{"formula": "NaSbO₃", "sg": "P4/mbm", "xc": "MACE-MPA-0 (machine-learned potential)", "minimum optical phonon frequency ω_min at the Γ point (imaginary modes negative) [1/cm]": 83.03}
{"formula": "NaTl-type LiZn", "sg": "Fd-3m", "xc": "r²SCAN", "minimum optical phonon frequency ω_min at the Γ point (imaginary modes negative) [1/cm]": 141.9}
{"formula": "HfSiO₄", "sg": "P2", "xc": "HSE06@PBE", "calculated direct band gap [eV]": 6.408}
{"formula": "Hg₂MgSeTe₂", "sg": "P3m1", "xc": "GGA-PBE", "remark": "without LO-TO splitting", "top zone-centre optical mode [1/cm]": 275}
{"formula": "sudburyite (PdSb)", "sg": "P63/mmc", "case": "started as P63/mmc", "xc": "r²SCAN", "ΔH_f [eV per atom]": -0.4}
{"formula": "ordered GaP₀.₅Sb₀.₅", "sg": "P4̄m2", "xc": "GGA-PBEsol", "remark": "doubtful: the gap is so narrow that the bands may be crossed or inverted", "calculated direct band gap [eV]": 0.111}
{"formula": "SnZn₂GeO₆", "sg": "R3", "case": "biaxially strained by -0.8% in the (101̄0) plane", "xc": "GGA-PBEsol", "remark": "doubtful", "harmonic average of the effective mass of holes over crystal directions [m₀]": 2.695}
{"formula": "CdTaO3", "sg": "Pm-3m", "xc": "SCAN", "average DOS within approximately ±0.2 eV of the Fermi level [states/eV per atom]": 0.378}
{"formula": "ordered Mg₀.₇₅Zn₀.₂₅O", "sg": "Pmm2", "xc": "HSE06@PBE", "calculated direct band gap [eV]": 4.481}
{"formula": "WZrSnSe₆", "sg": "P3m1", "case": "2 GPa", "xc": "rev-vdW-DF2", "average DOS within approximately ±0.2 eV of the Fermi level [states/eV per atom]": 0.240}
{"formula": "YTe", "sg": "P-6m2", "xc": "GGA-PBEsol", "volume [Å³ per atom]": 28, "measured": "YTe (Fm-3m): volume 28.30 Å³/atom (diffraction)"}
{"formula": "CoFe₃B₄", "sg": "Pm", "case": "uniaxial [010] strain of +1.5%", "xc": "GGA-PBE", "longest Co–X distance (X = first-shell neighbor) [Å]": 2.140, "mean transverse strain ε_trans [%]": -0.552}